Computed values

compound, symmetry, case, functional, remark, result, lab value
Ba6Bi3Se2, I4/mmm, -, r2SCAN+rVV10, -, mean density of states in a window of roughly ±0.4 eV centred on E_F 0.304 states/eV per atom, -
Ge7Si, P-4m2, "ε_[100] = -1%, uniaxial", LDA, doubtful: the gap is so narrow that the bands may be crossed or inverted, theoretical E_gap 0.06 eV, -
Mo2WGe2, P4/mbm, -, LDA (VWN), -, theoretical E_gap 0.00 eV, -
NiAgB2F8, P-3m1, -, PBEsol+DMFT, -, theoretical E_gap 2.97 eV, -
NbMnNiAl, F-43m, on the lattice of NbMnIrAl, MACE-MPA-0 (machine-learned potential), -, compression modulus 94 GPa, -
C2N2Te2, P2_12_12_1, -, MN12-SX, -, theoretical E_gap 2.90 eV, -
Sr2C3, Pnnm, -, LDA, doubtful: it includes the strain energy of another functional's geometry, ΔE_f -0.01 eV per atom, -
NbMo2Se4Te2, P3m1, -, HSE06+D3(BJ), doubtful: it includes the strain energy of another functional's geometry, ΔE_f -0.59 eV per atom, -
Cd2Hg4S3Se3, Cm, (100)-plane biaxial strain: -0.8%, PBEsol, -, volume 26.9 A^3/atom, -
PdPt2Al, P4/mmm, -, SevenNet-0 (machine-learned potential), without LO-TO splitting, ω_max(Γ) 166 cm-1, -
Cs2KTiF6, Fm-3m, -2.25% biaxial strain in the (111) plane, PET-OMat-S (machine-learned potential), -, volume 19.3 A^3/atom, unstrained Cs2KTiF6 (Fm-3m): volume 18.93 Å³/atom (diffraction)
Mo2W5, R-3m, -, optB88-vdW, -, volume 16.1 A^3/atom, -
Sr2Bi2O2Se3, C2/m, -, r2SCAN0, -, theoretical direct band gap 2.649 eV, -
HfTiCr4, Pmma, "-4.5% uniaxial strain along [100], other dimensions held", vdW-DF3-opt2, -, mean density of states in a window of roughly ±0.4 eV centred on E_F 0.707 states/eV per atom, -
InGaN2, R-3m, -, RPA@r2SCAN, -, ΔE_f 0.03 eV per atom, -
Cu2ZnSiS2Te2, C2, -, PBEsol, -, ΔE_f -0.33 eV per atom, -